Formula & Symmetry & experimental value & Theory & Calculated energy gap [eV] \\
\hline
HfPd2Zn & Fm-3m & - & r²SCAN & 0.00 \\
AgSbP$_2$S$_6$ & P-31c & - & r2SCAN+rVV10 & 1.49 \\
LiZnN & F-43m & band gap = 1.91 eV (at an unstated temperature) & HSE & 1.90 \\
RbBF4 & I41/amd & - & r²SCAN & 8.82 \\
Fe$_2$NiO$_4$ & R3m & - & r2SCAN+U & 1.56 \\
TlCuF3 & P4/mmm & - & HSE & 0.21 \\
GaBiO$_3$ & Cm & - & HSE & 3.26 \\
Al$_2$LaNa$_3$P$_4$ & Cm & - & HSE & 1.79 \\
Hg3Au2S4 & I-42m & - & HSE & 0.96 \\
NiCeP$_2$ & Pmm2 & - & r²SCAN & 0.00 \\
Cs3Cu3Sb2 & R-3m & - & HSE & 1.94 \\
AgRb$_2$F$_4$ & Cmce & - & HSE & 2.22 \\